compound & symmetry & case & experimental value & method & remark & result \\
\hline
rock-salt SnTe & Fm-3m & - & volume = 31.11 Å³/atom (diffraction) & DFT-PBEsol & - & atomic volume 31.1 Å³/atom \\
CsTlO2 & R3m & - & - & DFT-PBEsol & - & E_f -1.01 eV per atom \\
LiMgTeI & P3m1 & - & - & DFT-PBEsol & - & E_f -1.05 eV per atom \\
Ta3ZrVN5 & P3m1 & - & - & hybrid DFT (HSE06) & - & E_f -1.25 eV per atom \\
CdMgZnSSe2 & Cc & uniaxial strain ∥ [010]: -0.75% & - & DFT (r2SCAN) & - & ε(0) 8.4 \\
ilmenite cadmium metastannate & R-3 & uniaxial strain ∥ [11-20]: +0.75% & unstrained CdSnO3 (ilmenite, R-3): band gap = 3.07 eV & hybrid DFT (HSE06) & - & calculated lowest direct band-gap energy E_dir 2.879 eV; energy relative to the unstrained structure 0.414 meV atom⁻¹; stress along the uniaxial loading direction (positive for tension) 1.369 GPa \\
NaSrSeCl & R3m & - & - & DFT (LDA) & - & atomic volume 25.9 Å³/atom \\
MgRh5 & R32 & at 12 GPa & - & DFT (r2SCAN) & - & a-axis length 4.649 angstrom; unit-cell edge length c 12.86 angstrom; mass density 11.15 g/cm^3; mean distance to the closest neighbouring atom 2.616 angstrom; distance from magnesium to the closest atom in its first coordination shell 2.645 angstrom; longest center-to-vertex distance in the Mg coordination polyhedron 2.684 angstrom \\
TiAg2Al & Fm-3m & - & - & DFT-PBEsol & without LO-TO splitting & top zone-centre optical mode 232 1/cm \\
GeBi2STe3 & R3m & - & - & mBEEF & - & calculated lowest direct band-gap energy E_dir 0.387 eV \\
BaCaH2N2 & I4_1md & - & - & hybrid DFT (HSE06) & - & calculated E_gap 2.54 eV \\
Zn4S2SeTe & Pm & - & - & DFT (r2SCAN) & - & E_f -0.81 eV per atom \\